DFT results

| crystal | symmetry | observed | method | volume [Å³ per atom] |
|---|---|---|---|---|
| H3CdSeBr3 | P1 | - | rev-vdW-DF2 | 23 |
| CdIn2SiAs4 | I-42m | - | HSE06 | 26 |
| Li6Be3Si2Ge | Imm2 | - | r2SCAN | 12 |
| Sc3Zr2Co2 | C2/m | - | PBEsol | 19 |
| Fr4K2I3Cl3 | P-3m1 | - | PBEsol | 45 |
| GaBNP | P3m1 | - | PET-OMat-S (machine-learned potential) | 12 |
| tetragonal InTe | I4/mcm | InTe (Fm-3m): volume 29.22 Å³/atom (diffraction) | HSE06 | 33 |
| AlSiSe | C2/m | - | rev-vdW-DF2 | 24 |